Simulation summary

According to DFT-LDA, Co₂Te₃ (R-3) has a calculated band gap of 0.00 eV.
At the DFT (r2SCAN) level, YCoGe₅ (P4/mmm) shows a calculated band gap of 0.00 eV.
According to PBEsol+SOC, NaPAsI (P4mm) has a calculated band gap of 0.55 eV.
At the DFT-LDA level, a two-dimensional structure of W₂Mo₂STe₇ (in-plane strain: +0.75%, biaxial) shows a calculated band gap of 0.00 eV.
At the hybrid DFT (HSE06) level, MgZnSi2N4 (Pc) (+2.4% uniaxial strain along [010], other dimensions held) shows a calculated band gap of 4.77 eV.
In experiments on Si0.8Ge0.2 (alloy, amorphous), the optical gap is 1.62 eV (film, hydrogenated (a-Si1-xGex:H), glow discharge). According to DFT (r2SCAN), GeSi₄ (Cm) has a calculated band gap of 0.78 eV.
At the DFT (PBEsol) level, HfMoN₂ (P-6) shows a calculated band gap of 0.00 eV.
According to DFT (PBE), Au6In4SnBi (C2/m) has a calculated band gap of 0.00 eV.
According to DFT (PBEsol), Zr₄HfO₁₀ (R-3m) (ε_biax = +2% in the (0001) plane, all other strains zero) has a calculated band gap of 3.26 eV.
According to HSE06@PBE, GeSi₇ (P-43m) (biaxially strained by -0.75% in the (001) plane) has a calculated band gap of 0.89 eV.
According to WC, LaBiAl2O6 (R32) (+2.25% shear strain between [1-100] and [0001]) (remark: doubtful: the cells may differ in a second way, such as a distortion that only some of them made, so their differences needn't come from the stated change) has a calculated band gap of 2.65 eV.
At the hybrid DFT (HSE06) level, KLiTa₂O₆ (R3) shows a calculated band gap of 6.16 eV.
According to LAK, HfWTi2O8 (Cm) (+4.5% uniaxial strain along [010]) has a calculated band gap of 0.00 eV.
Experiment gives InSb (cubic, F-43m) a band gap of 0.18 eV (300 K). According to TASK, wurtzite InSb (P63mc) has a calculated band gap of 0.17 eV.
According to HSE06@PBE, ZnCdNb2O7 (Imma) has a calculated band gap of 3.38 eV.
According to TPSS, HfZrV₂Si₄ (Pmm2) has a calculated band gap of 0.00 eV.
According to DFT (PBE), Fe₂Co₃Pt₃ (P4mm) (keeping the Fe₂Co₃Ni₃ lattice) has a calculated band gap of 0.00 eV.
According to DFT-LDA, InTaAs₂I₂ (Pm) (at 1 GPa) has a calculated band gap of 0.00 eV.
At the RPBE level, Ti₂P (P-62m) shows a calculated band gap of 0.00 eV.
At the DFT-LDA level, hexagonal FeSe (P63/mmc) (+1.5% biaxial strain in the (0001) plane) shows a calculated band gap of 0.00 eV.
According to PW91, Li2CaGeO4 (I-42m) (-1% biaxial strain in the (001) plane) has a calculated band gap of 4.23 eV.
Measurements on ZnTe (F-43m) find a band gap of 2.26 eV (298 K). At the DFT (PBEsol) level, zinc-blende ZnTe shows a calculated band gap of 1.27 eV.
At the HSE06@PBE level, a two-dimensional structure of BiSbTe₃ (in-plane strain: +1.5%, biaxial) shows a calculated band gap of 1.08 eV.
At the DFT (PBEsol) level, VSnO₄ (Cmmm) (under +2.4% shear between [100] and [001]) shows a calculated band gap of 0.00 eV.
Experimentally, SiP2 (Pbam) has an optical gap of 1.89 eV (300 K, optical absorption). At the PBEsol+D3(BJ) level, orthorhombic SiP2 (Pbam) shows a calculated band gap of 0.97 eV.
According to WC, K₃TaO₈ (I-42m) (biaxially strained by -0.75% in the (001) plane) has a calculated band gap of 3.14 eV.
According to GW (G0W0@PBEsol), BaSrZrTiO₆ (Pmm2) (+1.5% strain applied along the [001] axis) has a calculated band gap of 4.16 eV.
At the HSE06@PBE level, W₂SSe₃ (P3m1) (-1% strain applied along the [1-100] axis) shows a calculated band gap of 1.23 eV.
At the rSCAN level, TiZr₂Ta₅Si₄ (Cmm2) (-2% strain applied along the [010] axis) shows a calculated band gap of 0.00 eV.
At the HSE06@PBE level, Mg3CdZn2S6 (Pm) shows a calculated band gap of 3.22 eV.
Experimentally, ZrO2 (P42/nmc) has a band gap of 5.8 eV (tetragonal). According to hybrid DFT (HSE06), zirconium dioxide (P4₂/nmc) has a calculated band gap of 5.70 eV.
According to DFT (r2SCAN), SnSiC2 (P3m1) (-2% uniaxial strain along [0001]) has a calculated band gap of 1.03 eV.